First-principles data

When HoOI (space group #129) is calculated with r2SCAN, the E_form is -3.0 eV per atom. We ran r2SCAN on Sc2Hf3N6 (space group #12) and found that its volume is 12 Å³/atom. We ran r2SCAN on KPd4Se2Cl4 (space group #111) and found that its density ρ is 4.76 g/cm^3, its energy relative to competing phases is 12 meV atom⁻¹, its cohesive energy per atom is 3.33 eV per atom and its electronic density of states at the Fermi level N(EF) is 0.22 per eV per atom. We ran r2SCAN on Lu5GaTe4 (space group I4/m) and found that its bulk modulus is 64 GPa. When AcNi2B2(105) surface (space group #139) (spin polarisation off) is calculated with PBEsol, the surface formation energy is 1.6 J/m^2. When a He_i center in Y4Zr5W2C8 (space group #12) is calculated with r2SCAN, the ΔV on adding one He atom is 2.5 Å³. When LiCa3AlAs2Se2 (space group #10) is calculated with r2SCAN+rVV10, the net magnetization is 0.0 μB/atom. We ran r2SCAN on Na2TcO4F (space group #141) and found that its volume is 16 Å³/atom. We ran r2SCAN+rVV10 on Sr3Pt2Sb2I (space group #166) and found that its area-weighted mean surface energy from the Wulff construction is 0.67 J/m^2, its percentage of total facet area from the dominant form in the equilibrium morphology is 30 %, its flatness of the Wulff construction is 1.84, its elongation of the equilibrium crystal habit is 1, its sphericity of the Wulff shape is 0.90 and its energy of formation of a 5 nm nanocrystal is -1.119 eV per atom. When the (0001) surface of Pb4Hf9N6 (space group R-3m) is calculated with r2SCAN, the surface formation energy is 0.1 J/m^2. We ran r2SCAN+U on iron vanadate (space group #152) and found that its highest magnetic moment on any atom is 3.78 μB, its μ0M is 0.00 T and its energy of the lowest non-ferromagnetic order relative to the ferromagnetic state is -18.3 meV per magnetic atom. As measured, FeVO4 (P-1) has an ordered moment of 4.51 μB (for Fe, the largest of three sites, along the ellipse's major axis, at 2 K, by neutron diffraction). When Cd2ZnSe3 (space group #36) is calculated with HSE06, the net magnetization is 0.0 μB/atom.